Computed values

HSE06 run on LuAgCu4S4 [P2/c] finished: computed least direct gap = 1.84 eV, density = 6.57 g/cm³, energy above competing phases = 32 meV/atom
r2SCAN run on Sr2TiReO6 [Fm-3m] finished: net magnetic moment = 0.00 μB per atom
r2SCAN run on Br8Cr5S [C2/m, no. 12] finished: largest atomic moment = 3.53 μB, magnetisation = 0.00 T, lead of parallel spins over the best other order = -43 meV per magnetic atom
r2SCAN+U run on V2O5 (divanadium pentoxide) [Fdd2, no. 43] finished: computed least direct gap = 3.11 eV [experiment: V2O5 (Pmmn): smallest direct gap 2.3 eV (powder, diffuse reflectance)]